Simulation summary

## CaSb2F12 in P-1
rVV10 results
VRH shear modulus G: 8.62 GPa
Hill-averaged Young's modulus: 22.25 GPa
Hill-averaged Poisson ratio: 0.290

## Ca2WSeO8 in P2/c
PET-OMat-S (machine-learned potential) results
VRH shear modulus G: 28.57 GPa
Hill-averaged Young's modulus: 75.98 GPa
highest Gamma-point phonon wavenumber of the calculated cell: 872.5 cm^-1
Hill-averaged Poisson ratio: 0.330
aggregate compressional wave velocity VP: 4.793 km s⁻¹
isotropic aggregate VS: 2.415 km s⁻¹

## TaTi5 in P6/mmm
PET-OMat-S (machine-learned potential) results
VRH shear modulus G: 43.65 GPa
Hill-averaged Young's modulus: 116.9 GPa
elastic tensor component C11: 192.8 GPa
elastic tensor component C12: 103.8 GPa
elastic tensor component C13: 60.56 GPa
elastic tensor component C33: 252.6 GPa

## Ag2Si4Bi5As in P1
PET-OMAD-S (machine-learned potential) results
VRH shear modulus G: 8.23 GPa
Hill-averaged Young's modulus: 22.10 GPa
highest Gamma-point phonon wavenumber of the calculated cell: 324.8 cm^-1
enthalpy of mixing ΔH_mix from the Cc end members AgSi2As3 and AgSi2Bi3: 2.504 meV per atom
Hill-averaged Poisson ratio: 0.343
aggregate compressional wave velocity VP: 2.203 km s⁻¹

## TaMo10 in C2/m
PET-MAD-S 1.6 (machine-learned potential) results
VRH shear modulus G: 97.31 GPa
Hill-averaged Young's modulus: 246.1 GPa
Hill-averaged Poisson ratio: 0.264
aggregate compressional wave velocity VP: 5.304 km s⁻¹
isotropic aggregate VS: 3.003 km s⁻¹
Debye temperature from elastic constants: 394.9 K

## Zr3ScCo8Al4 in Pm-3m
MACE-MPA-0 (machine-learned potential) results
VRH shear modulus G: 65.00 GPa
Hill-averaged Young's modulus: 171.6 GPa
elastic tensor component C11: 220.7 GPa
elastic tensor component C12: 128.0 GPa
elastic tensor component C44: 81.56 GPa
highest Gamma-point phonon wavenumber of the calculated cell: 302.6 cm^-1

## Ag3Sn4 in C2/m
SevenNet-l3i5 (machine-learned potential) results
VRH shear modulus G: 5.42 GPa
Hill-averaged Young's modulus: 15.74 GPa
Hill-averaged Poisson ratio: 0.452
aggregate compressional wave velocity VP: 2.815 km s⁻¹
isotropic aggregate VS: 0.832 km s⁻¹
Debye temperature from elastic constants: 97.61 K

## Y8O3N in C222
SevenNet-0 (machine-learned potential) results
VRH shear modulus G: 34.31 GPa
Hill-averaged Young's modulus: 92.42 GPa
highest Gamma-point phonon wavenumber of the calculated cell: 425.7 cm^-1
enthalpy of mixing ΔH_mix from the I41/amd end members Y2O and Y2N: 7.680 meV per atom
Hill-averaged Poisson ratio: 0.347
aggregate compressional wave velocity VP: 5.263 km s⁻¹

## Sr2Mg6Zn3 in P-62m
MACE-MPA-0 (machine-learned potential) results
VRH shear modulus G: 12.88 GPa
Hill-averaged Young's modulus: 33.68 GPa
elastic tensor component C11: 41.88 GPa
elastic tensor component C12: 19.62 GPa
elastic tensor component C13: 24.64 GPa
elastic tensor component C33: 41.16 GPa

## Pd5Ni4 in Immm
MACE-MPA-0 (machine-learned potential) results
VRH shear modulus G: 66.68 GPa
Hill-averaged Young's modulus: 177.0 GPa
Hill-averaged Poisson ratio: 0.327

## KLiZnTe2 in I-4m2
PBEsol results
VRH shear modulus G: 11.16 GPa
Hill-averaged Young's modulus: 28.89 GPa
elastic tensor component C11: 56.64 GPa
elastic tensor component C12: 6.72 GPa
elastic tensor component C13: 11.70 GPa

## ordered Sc2S2.5Se0.5 in C2/m
PBEsol results
VRH shear modulus G: 31.45 GPa
Hill-averaged Young's modulus: 78.83 GPa
Hill-averaged Poisson ratio: 0.253
aggregate compressional wave velocity VP: 5.409 km s⁻¹
isotropic aggregate VS: 3.109 km s⁻¹
Debye temperature from elastic constants: 370.3 K

## HgSe in Cmc21
PBEsol results
VRH shear modulus G: 13.98 GPa
Hill-averaged Young's modulus: 38.44 GPa
Hill-averaged Poisson ratio: 0.375
aggregate compressional wave velocity VP: 2.945 km s⁻¹
isotropic aggregate VS: 1.319 km s⁻¹
Debye temperature from elastic constants: 144.4 K
expt.: HgSe (F-43m): shear modulus 14.8 GPa (isotropic average of measured elastic constants), Poisson's ratio 0.361 (isotropic average of measured elastic constants), Debye temperature 151 K

## NaSe in P63/mmc
LDA results
VRH shear modulus G: 11.68 GPa
Hill-averaged Young's modulus: 31.02 GPa
elastic tensor component C11: 45.38 GPa
elastic tensor component C12: 30.98 GPa
elastic tensor component C13: 14.46 GPa
elastic tensor component C33: 60.43 GPa

## GaAl4As2Sb3 in R3m
MACE-MPA-0+D3(BJ) (machine-learned potential) results
VRH shear modulus G: 27.66 GPa
Hill-averaged Young's modulus: 72.78 GPa
elastic tensor component C11: 108.0 GPa
elastic tensor component C12: 45.02 GPa
elastic tensor component C13: 41.02 GPa
elastic tensor component C33: 122.4 GPa

## Rh4AlGa3Ge2 in Cm
PET-OMat-S (machine-learned potential) results
VRH shear modulus G: 38.37 GPa
Hill-averaged Young's modulus: 105.2 GPa
highest Gamma-point phonon wavenumber of the calculated cell: 297.8 cm^-1
enthalpy of mixing ΔH_mix from the P-3m1 end members Rh2Ga2Ge and Rh2Al2Ge: -0.469 meV per atom
Hill-averaged Poisson ratio: 0.370
aggregate compressional wave velocity VP: 4.751 km s⁻¹